| formula | space group | system | functional | remark | phonon-limited resistivity at 300 K [μΩ cm] | expt. |
|---|---|---|---|---|---|---|
| NiTiSb | P6_3mc, no. 186 | - | r2SCAN | - | 60.5 | - |
| Al3NiLa | I4mm, no. 107 | - | r2SCAN | - | 23.1 | - |
| Ag2Sr4N | I4/mmm, no. 139 | - | PBEsol | - | 31.9 | - |
| SrCuIn | C2/m | - | PBEsol | - | 35.9 | - |
| La2Ru2GeSi | P4mm | - | r2SCAN | - | 65.5 | - |
| LaPtGa3 | I4mm | - | PBEsol | - | 28.4 | - |
| InMoTiC | P6_3mc, no. 186 | - | r2SCAN | - | 29.3 | - |
| VTaGe2Si2 | C2/m, no. 12 | - | r2SCAN | - | 12.7 | - |
| trigonal BaSi2 | P-3m1 | +1.5% biaxial strain in the (0001) plane, other dimensions held | r2SCAN | - | 36.1 | - |
| Sn2Sc6O | Fm-3m, no. 225 | - | PBEsol | - | 85.3 | - |
| Pt3Ru | P4/mmm, no. 123 | - | PBEsol | - | 9.5 | - |
| Zn2PdMg | P4/mmm, no. 123 | - | r2SCAN | - | 6.7 | - |
| Zr2BTe | R-3m | - | r2SCAN | - | 31.9 | - |
| AuTa | Cmme, no. 67 | - | r2SCAN | - | 16.6 | - |
| W4TaN5 | Amm2, no. 38 | - | PBEsol | - | 35.4 | - |
| PtGe2 | Pnnm, no. 58 | - | PBEsol | - | 24.8 | resistivity 28.2 μΩ cm |
| NbTiGe | P-62m | - | r2SCAN | doubtful | 125.1 | - |
| CuPdYMg | F-43m, no. 216 | - | PBEsol | - | 22.1 | - |
| TaWMo3 | I4mm | - | r2SCAN | - | 4.6 | - |
| Au5Ti | P-62m, no. 189 | on the lattice of ScAu5 | PBEsol | - | 31.0 | - |
| B20 AlPt | - | - | r2SCAN | - | 22.6 | resistivity 51 μΩ cm (cubic chiral B20 (FeSi type), single crystal, 300 K, electrical transport) |
| Ru2Al3 | P-3m1 | - | r2SCAN | - | 20.9 | - |
| InVZrC | P-3m1, no. 164 | - | r2SCAN | - | 46.5 | - |
| Rh2Lu2Sb | Immm, no. 71 | on the lattice of La2Rh2Sb | PBEsol | - | 65.8 | - |
| CuIr3Y2 | R-3m, no. 166 | - | r2SCAN | - | 38.2 | - |
| ZrGe | Fm-3m, no. 225 | - | r2SCAN | - | 28.4 | ZrGe (Pnma): resistivity 61.8 μΩ cm (298 K) |
| In2Au2La | I4/mmm, no. 139 | - | PBEsol | - | 21.4 | - |
| Mo4Ir3Pt | Cmm2 | - | PBEsol | - | 11.0 | - |
| AlCuLaSi2 | I-4m2, no. 119 | - | r2SCAN | - | 26.1 | - |
| Nb2Ta4C3 | P31m, no. 157 | - | PBEsol | - | 18.4 | - |
| Ag2PtHf | I4/mmm, no. 139 | - | PBEsol | - | 30.5 | - |
| Pd | - | +1.6% uniaxial strain along [111] | PBEsol | - | 8.0 | unstrained Pd (fcc, Fm-3m): resistivity 10.8 μΩ cm (273 K) |